DFT results

With AM05, we obtain for the (001) face of Hf$_{3}$C$_{2}$N (I4/mmm, tetragonal) (20.6 Å film) a density of states within about 0.2 eV of the Fermi level of 0.178 states/eV per atom.
Calculations on a sheet of CrCl3 with PET-OMat-S (machine-learned potential) yield an energy of formation of -1.35 eV per atom.
With r2SCAN+rVV10, we obtain for ordered Hf$_{0.75}$Zr$_{0.25}$C (Pmmm, orthorhombic) a density of states within about 0.4 eV of the Fermi level of 0.126 states/eV per atom.
Calculations on the (100) face of ordered W$_{0.5}$Mo$_{0.5}$ (Cmmm, orthorhombic) (4.8 Å film) with DFT-PBE yield a density of states within about 0.2 eV of the Fermi level of 2.001 states/eV per atom.
Calculations on the (010) surface of ZrO2 (Pca21) (10.2 Å film) with rigid-ion Morse (force field) yield a surface energy of 2.84 J/m². Measurements on ZrO2 (monoclinic, P21/c) find a mean surface energy of 3.4 J/m² (surface enthalpy, anhydrous surface, averaged over facets, calorimetry on nanoparticles).
Calculations on the (11$\bar{2}$0) face of ordered In$_{0.8}$Ga$_{0.2}$Sb (R3m, rhombohedral) (4.6 Å film) with DFT (r2SCAN) (remark: doubtful: it includes the strain energy of another functional's geometry) yield a surface energy of 0.37 J/m².
Calculations on the (11$\bar{2}$0) face of LiGaAsI (R3m, rhombohedral) (8.3 Å film) with HSE06@PBE yield a calculated band gap of 2.04 eV.
With DFT (LDA), we obtain for the (110) surface of TaC (F-43m) (10.1 Å film) a mean distance to the nearest neighbour of 2.028 Å, a distance between the film's outermost nuclei of 8.532 Å and a shortest distance between two atoms of 1.997 Å.
Calculations on a (0001) surface slab of gallium phosphide (GaP) (about 13 Å thick, with In for the outermost Ga) with DFT-PBE yield a work function of 4.80 eV.
With DFT-PBE, we obtain for Ti2GeO6 (C222) (remark: doubtful: the cell and its end members may not have kept one structure) an energy of mixing from TiO2 and GeO2 in the P6222 structure of -19.72 meV/atom.
Calculations on HfZrTi4V2Si8 (Cmmm) with PET-OMat-S (machine-learned potential) yield an elastic Debye temperature of 399.3 K.
With DFT-PBEsol, we obtain for the (010) face of tantalum pentoxide (Ta$_{2}$O$_{5}$) (Cmmm, orthorhombic) (13.0 Å film) an electron affinity of 4.72 eV. When Ta2O5 (phase not stated) is measured, the electron affinity is 3.3 eV.
Calculations on trigonal Te (P3221) with MACE-MPA-0+D3(BJ) (machine-learned potential) (remark: doubtful: it relaxed to a cell whose proportions differ from the given one's by over 8%) yield a volume of 30.8 Å³ per atom. In the lab, Te (P3221) shows a volume of 33.99 Å³/atom (diffraction).
With MACE-MPA-0 (machine-learned potential), we obtain for BiSbAs2O10 (P-1) a volume of 14.7 Å³ per atom.
Calculations on the (11$\bar{2}$0) face of CaCuP (P6$_{3}$/mmc, hexagonal) (4.0 Å film) with DFT (r2SCAN) yield an ionization potential of 3.86 eV.
With DFT (r2SCAN), we obtain for ordered InP$_{0.5}$As$_{0.5}$ (P$\bar{4}$m2, tetragonal) an elastic constant C44 of 41.73 GPa, a Poisson's ratio (Hill average) of 0.285, a longitudinal speed of sound in a polycrystal of 4.515 km/s, a transverse speed of sound in a polycrystal of 2.474 km/s and an elastic Debye temperature of 273.4 K.